Simulation summary

Crystal & Symmetry & Case & Theory & Remark & Result & experimental value \\
\hline
NiFe & #166 & neutral Fe-on-Ni antisite (Fe_Ni), in the iron-rich limit, using a cell of 32 atoms & PBEsol & - & E_f 0.21 eV & - \\
NbCo2Al & P4/mmm & (110) surface, 4.0 Å film & r²SCAN & doubtful: it includes the strain energy of another functional's geometry & specific surface energy 2.32 J/m^2 & - \\
hexagonal CdS & - & (10-10) slab, thickness t = 14.3 Å & PBE & - & EA 4.46 eV & CdS (P63mc): electron affinity = 4.5 eV \\
Na4ZrCO6 & #5 & - & LDA & - & calculated Eg 3.24 eV & - \\
Ag & Fm-3m & (110) surface, 8.8 Å film & PBEsol & doubtful: it includes the strain energy of another functional's geometry & specific surface energy 1.19 J/m^2 & Ag (Fm-3m): mean surface energy = 1.14 J/m² (crystal-vapour) \\
GaAl2BP4 & Pm & - & PBE & - & unit cell dimension a 7.482 Å; unit-cell parameter b 3.707 Å; c 10.60 Å & - \\
Zr2CN & #123 & (110) slab, thickness t = 13.8 Å & LDA & doubtful: it includes the strain energy of another functional's geometry & specific surface energy 1.81 J/m^2 & - \\
CaSc2Te2Se2 & #10 & - & PBEsol & - & cell volume per atom 27.5 Å3/atom & - \\
AuAl & - & thin (100)-oriented layer, ~13 Å thick & PBE & - & unit cell dimension a 3.380 Å; unit-cell parameter b 6.471 Å; mean NN distance 2.607 Å; out-of-plane distance between the outermost atoms 11.33 Å & - \\
LiAlH4 & #215 & (110) slab, thickness t = 14.2 Å & PET-MAD-S 1.6 (machine-learned potential) & - & specific surface energy 0.23 J/m^2 & - \\
SnGe3 & R3m & neutral Sn vacancy, 28-atom cell & PBEsol & - & average displacement of first-nearest-neighbor atoms away from the defect site -0.581 Å; largest displacement magnitude among host-lattice atoms 0.701 Å & - \\
Ta2CN & #156 & - & PBE & - & density of states within about 0.4 eV of the Fermi energy 0.542 states/eV per atom & - \\
LiCuAg6O4 & #23 & - & MACE-MPA-0 (machine-learned potential) & - & Debye temperature (elastic) 222.6 K & - \\
α-GeSe & Pnma & sheet, 4 layers & rev-vdW-DF2 & - & EA 3.89 eV & GeSe (Pnma): electron affinity = 4.27 eV (ionisation energy less the band gap) \\
RbNaH2O2 & #6 & neutral H vacancy (V_H) (site 2 of 2), 48 atoms per supercell, pure elements as reference & PET-OMat-S (machine-learned potential) & - & E_f 2.61 eV & - \\
TaPt3 & #59 & (100) slab, thickness t = 4.6 Å & r²SCAN & - & mean NN distance 2.613 Å; separation of the film's two opposite outermost atomic planes 2.592 Å; closest atom–atom distance 2.605 Å & - \\
rhombohedral LaAlO3 & R-3c & Sc substituting for Al, 1 in 8 & SCAN & doubtful: it includes the strain energy of another functional's geometry & ΔE_sub -0.39 eV & - \\
BiSb3Te6 & #8 & neutral Te-on-Sb antisite (Te_Sb) (site 2 of 3), 30 atoms per supercell, pure elements as reference & PET-MAD-S 1.6 (machine-learned potential) & doubtful: it includes the strain energy of another functional's geometry & E_f 0.90 eV & - \\
ScInN2 & #59 & - & PBE & - & E_f -0.77 eV atom⁻¹ & - \\
NbMoW2Se8 & #25 & - & LDA & - & cell volume per atom 19.9 Å3/atom & - \\
In2AlGaSe2Te2 & Pm & sheet, 1 layer & r2SCAN+D3(BJ) & - & CBM effective mass 0.22 m0 & - \\
PbGe3Se4 & #139 & - & r²SCAN & - & calculated Eg 0.00 eV & - \\
cuprite-type Ag2O & Pn-3m & (111) surface, 8.0 Å film & MACE-MPA-0 (machine-learned potential) & - & specific surface energy 0.51 J/m^2 & - \\
Sc3InN4 & #65 & neutral N vacancy (V_N) (next to 1 In and 5 Sc), 32 atoms per supercell, pure elements as reference & PET-OMat-S+D3(BJ) (machine-learned potential) & - & E_f 3.38 eV & - \\
TiPtSi2 & #31 & - & SevenNet-l3i5 (machine-learned potential) & - & E_f -0.64 eV atom⁻¹ & - \\
CdSnCl4 & C2/m & sheet, 1 layer & HSE06@PBE & - & calculated Eg 3.92 eV & - \\
Ni3Sn2Sb2 & #12 & (001) slab, thickness t = 10.1 Å & r²SCAN & - & density of states within about 0.2 eV of the Fermi energy 0.497 states/eV per atom & - \\
Ge3N2O3 & Cmcm & - & LDA & doubtful: it includes the strain energy of another functional's geometry & E_f -1.18 eV atom⁻¹ & - \\
In2S3 & #9 & substitutional Mg on the In site (Mg_In) (4-fold site), Mg doping level: 25% & PBE & - & net spin magnetization integrated over the cell 1 Bohr magnetons; largest single-site spin moment (m_max) 0.362 Bohr magnetons & - \\
3C-SiC & #216 & (110) slab, hydrogen-terminated film, 15.4 Å thick & HSE06@PBE & - & VBM depth below vacuum 5.65 eV & - \\
TaNbAsP & #44 & - & r²SCAN & - & density of states within about 0.2 eV of the Fermi energy 0.157 states/eV per atom; avg. Fermi velocity vF 3.502 10⁵ m/s & - \\
Sc4In3N7 & #12 & neutral N vacancy (V_N) (site 1 of 4), 42-atom simulation cell & PBE & - & average displacement of first-nearest-neighbor atoms away from the defect site 0.109 Å; largest displacement magnitude among host-lattice atoms 0.112 Å & - \\